First-principles data

When La₄SbP₂Te [P2/m] is calculated with r²SCAN, the cell volume per atom is 31.1 Å^3/atom.
We ran HSE on ilmenite-type magnesium metagermanate [R3̄] (under uniaxial strain of -1% in the [11̄00] direction) and found that its cell volume per atom is 9.6 Å^3/atom. Experiment gives unstrained MgGeO3 (R-3) a volume of 9.67 Å³/atom (diffraction).
When mercury tantalum oxide (HgTa₂O₆) [P4₂/mnm] is calculated with BEEF-vdW, the cell volume per atom is 13.3 Å^3/atom.
We ran MACE-MPA-0 (machine-learned potential) on palladium nickel silicide (PdNi₇Si₈) [Cm] (biaxial ε_∥ = +1%, (010) plane) and found that its cell volume per atom is 12.5 Å^3/atom.
When 3R-tungsten disulphide [R3m] (under uniaxial strain of +1.5% in the [11̄00] direction) is calculated with r²SCAN+D3(BJ), the cell volume per atom is 18.1 Å^3/atom. Experimentally, unstrained WS2 (R3m) has a volume of 17.74 Å³/atom (diffraction).
We ran r²SCAN on Sc3In3SnSe8 [R-3m] (at 4 GPa) and found that its cell volume per atom is 24.6 Å^3/atom.
We ran r²SCAN on Ni₃GeS₄ [Pmm2] and found that its cell volume per atom is 16.6 Å^3/atom.
We ran PET-OMat-S (machine-learned potential) on the Pt-Ni compound Pt₃Ni [P4/mmm] (under uniaxial strain of +1.6% in the [001] direction) and found that its cell volume per atom is 14.5 Å^3/atom.
We ran HSE12s on titanium cobalt boride (TiCo₃B₂) [P6/mmm] (remark: doubtful: the cell isn't fully relaxed) and found that its cell volume per atom is 9.6 Å^3/atom.
When iron aluminum silicide (Fe₉Al₂Si) [P3̄m1] is calculated with r²SCAN, the cell volume per atom is 11.9 Å^3/atom.
We ran GGA-PBEsol on the Cu-Sn compound Cu₃Sn [P6₃/mmc] and found that its cell volume per atom is 13.9 Å^3/atom. In the lab, Cu3Sn (Cmcm) shows a volume of 14.27 Å³/atom (293 K, diffraction).
When the Au-Pb compound Au₂Pb₃ [P6₃/mmc] is calculated with GGA-PBEsol, the cell volume per atom is 26.3 Å^3/atom.